[HSE06] Na2NiZnO4 (space group P2/m), -2.4% uniaxial strain along [100] (remark: doubtful): calculated smallest direct gap = 1.444 eV
[HSE06] Rb2TeO2F4 (space group I4/m, tetragonal), uniaxial strain ∥ [001]: -2.4%: calculated smallest direct gap = 5.323 eV
[AM05] Ga2B2P3Sb (space group R3m, rhombohedral): calculated smallest direct gap = 0.582 eV
[HSE06] HfSn4S10 (space group C2/m, monoclinic): calculated smallest direct gap = 2.083 eV
[SCAN] Ga2TeSe (space group R3m, rhombohedral), ε_biax = -1.5% in the (0001) plane: calculated smallest direct gap = 1.300 eV [lab value: GaTe0.5Se0.5 (alloy, monoclinic, C2/m): band gap 1.8 eV (nanostructure, photoluminescence)]
[HSE06] BaSn3Te4 (space group Cmmm): calculated smallest direct gap = 0.726 eV
[TM] Pb2Sb2O7 (space group Imma): calculated smallest direct gap = 2.061 eV
[optB88-vdW] KNaCaSn (space group F-43m, cubic): calculated smallest direct gap = 1.047 eV
[TASK] MgAg2SnS4 (space group I-42m, tetragonal), same cell size and shape as MgAg2SnSe4: calculated smallest direct gap = 1.589 eV
[HSE06] Ba2ZnTe2F2 (space group P-4m2): calculated smallest direct gap = 2.399 eV
[LC-ωPBE] CsRbK2Cd4As4 (space group C2/m), +2.4% uniaxial strain along [001]: calculated smallest direct gap = 5.247 eV
[DD-RSH-CAM] CaO2 (space group C2/c, monoclinic), uniaxial strain ∥ [010]: +2%: calculated smallest direct gap = 7.982 eV